When α-PbO2-type germanium dioxide(010) surface (5.4 Å film) is calculated with PBE0@PBE, the calculated VBM–CBM gap is 3.9 eV. Measurements on bulk GeO2 (rutile, P42/mnm) find a band gap of 4.68 eV (10 K, optical absorption).

We ran DFT-PBEsol on Al3InP2As2 (Fmm2) and found that its calculated VBM–CBM gap is 1.2 eV.

We ran HSE06@PBE on B3 magnesium selenide(110) surface (6.3 Å film) and found that its calculated VBM–CBM gap is 3.5 eV. In the lab, bulk MgSe (zinc blende, F-43m) shows a band gap of 4.05 eV (300 K).

We ran DFT (LDA) on a thin (001)-oriented layer of gold (Au) (about 10 Å thick, with Fe for the outermost Au) and found that its calculated VBM–CBM gap is 0.0 eV.

We ran DFT-PBEsol on the (001) surface plane of silver carbonate (Ag₂CO₃) (P2₁/m) (4.9 Å film) and found that its calculated VBM–CBM gap is 1.5 eV. In the lab, bulk Ag2CO3 (monoclinic, P21/m) shows a band gap of 2.5 eV.

When a two-dimensional crystal of GeSb₂Se₂Te₂ (R3m) (2 layers) is calculated with DFT-r2SCAN (remark: doubtful: the gap is so narrow that the bands may be crossed or inverted), the calculated VBM–CBM gap is 0.1 eV.

We ran DFT-r2SCAN on SiGeS₂Se₂ (P2₁/m) and found that its calculated VBM–CBM gap is 0.0 eV.

When SnRuPb₂O₆ (I4/m) is calculated with DFT-PBE, the calculated VBM–CBM gap is 0.0 eV.